Q: What does PBEsol give for Ta₃B₄ in #71?
A: The λ_ep is 0.339 and the electronic mean free path ℓ at 300 K is 12.17 nm.

Q: What does PBEsol give for LaCo₂B₂ in #70 (constrained to the YCo₂B₂ lattice)?
A: The λ_ep is 0.320 and the electronic mean free path ℓ at 300 K is 6.182 nm.

Task: estimate the PBEsol result for PdGeTe in #216 (remark: doubtful).
Answer: λ_ep 0.136

Q: What does r2SCAN give for Ti₂Si₃ in #43?
A: The λ_ep is 0.571 and the electronic mean free path ℓ at 300 K is 3.533 nm.

Q: What does r2SCAN give for CaRhAg in #74?
A: The λ_ep is 0.574 and the electronic mean free path ℓ at 300 K is 4.638 nm.

Q: What does r2SCAN give for Sc₂HfN₂ in #71?
A: The λ_ep is 0.473 and the electronic mean free path ℓ at 300 K is 4.782 nm.

Q: What does PBEsol give for MgIn₃ in #221?
A: The λ_ep is 0.526 and the electronic mean free path ℓ at 300 K is 12.84 nm.

Task: estimate the r2SCAN result for Ca₂AuNi₂ in #71.
Answer: λ_ep 0.162 and electronic mean free path ℓ at 300 K 13.87 nm

Task: estimate the PBEsol result for Ca₃GaN in #221 (remark: doubtful: two programs disagree under PBEsol).
Answer: λ_ep 0.364

Task: estimate the PBEsol result for RuIr₃ in #47.
Answer: λ_ep 0.441 and electronic mean free path ℓ at 300 K 7.690 nm

Task: estimate the r2SCAN result for fluorite-type CoSi₂.
Answer: λ_ep 0.388 and electronic mean free path ℓ at 300 K 11.11 nm

Q: What does r2SCAN give for VNbW2C2 in Pm (on the lattice of TaNbW2C2)?
A: The λ_ep is 0.395 and the electronic mean free path ℓ at 300 K is 6.726 nm.

Task: estimate the PBEsol result for WV in #227.
Answer: λ_ep 0.405 and electronic mean free path ℓ at 300 K 8.989 nm

Q: What does r2SCAN give for B19 VPt?
A: The λ_ep is 0.726 and the electronic mean free path ℓ at 300 K is 3.873 nm.

Task: estimate the r2SCAN result for Nb₂TiMo₃ in #35.
Answer: λ_ep 1.297 and electronic mean free path ℓ at 300 K 3.714 nm

Q: What does PBEsol give for Ta₂HfW₃ in #65 (constrained to the Ta₂NbW₃ lattice)?
A: The λ_ep is 0.841 and the electronic mean free path ℓ at 300 K is 6.246 nm.

Task: estimate the r2SCAN result for PtSi₂ in #58.
Answer: λ_ep 0.417 and electronic mean free path ℓ at 300 K 7.567 nm

Q: What does r2SCAN give for ScZnIn in #216 (remark: doubtful)?
A: The λ_ep is 0.102 and the electronic mean free path ℓ at 300 K is 18.15 nm.

Task: estimate the PBEsol result for AuPd in #59.
Answer: λ_ep 0.146 and electronic mean free path ℓ at 300 K 35.23 nm

Q: What does PBEsol give for Ti3C in Immm?
A: The λ_ep is 0.560 and the electronic mean free path ℓ at 300 K is 2.368 nm.

Task: estimate the r2SCAN result for Hf2MoSi6 in C222.
Answer: λ_ep 0.269 and electronic mean free path ℓ at 300 K 13.56 nm

Q: What does r2SCAN give for TaNbMoSi6 in P2?
A: The λ_ep is 0.317 and the electronic mean free path ℓ at 300 K is 7.722 nm.

Q: What does PBEsol give for Cu₂Au in #63?
A: The λ_ep is 0.181 and the electronic mean free path ℓ at 300 K is 26.56 nm.

Task: estimate the PBEsol result for Ta₃Nb₃Pt₂ in #25 (remark: doubtful).
Answer: λ_ep 1.713 and electronic mean free path ℓ at 300 K 0.757 nm

Q: What does r2SCAN give for VNi2 in Immm (on the lattice of MoNi2)?
A: The λ_ep is 0.542 and the electronic mean free path ℓ at 300 K is 3.707 nm.

Q: What does PBEsol give for Sc₂TiC₂ in #15 (remark: doubtful)?
A: The λ_ep is 0.264 and the electronic mean free path ℓ at 300 K is 4.916 nm.

Q: What does PBEsol give for WMo in #227?
A: The λ_ep is 0.329 and the electronic mean free path ℓ at 300 K is 13.80 nm.

Q: What does r2SCAN give for V₂NbC₂ in #15?
A: The λ_ep is 0.373 and the electronic mean free path ℓ at 300 K is 5.221 nm.

Task: estimate the r2SCAN result for Zr3TiN4 in Pmm2.
Answer: λ_ep 0.444 and electronic mean free path ℓ at 300 K 7.006 nm

Task: estimate the PBEsol result for rock-salt ZrN in #225 (+1.6% biaxial strain in (110), no Poisson relaxation).
Answer: λ_ep 0.743 and electronic mean free path ℓ at 300 K 5.334 nm
Measurements on unstrained ZrN (Fm-3m) find an electron–phonon coupling constant of 0.627 (by McMillan's formula from the critical temperature).

Q: What does r2SCAN give for Ta4GeSi7 in Pmm2?
A: The λ_ep is 0.300 and the electronic mean free path ℓ at 300 K is 13.26 nm.

Task: estimate the r2SCAN result for ScHfIrCu in #216.
Answer: λ_ep 0.579 and electronic mean free path ℓ at 300 K 3.304 nm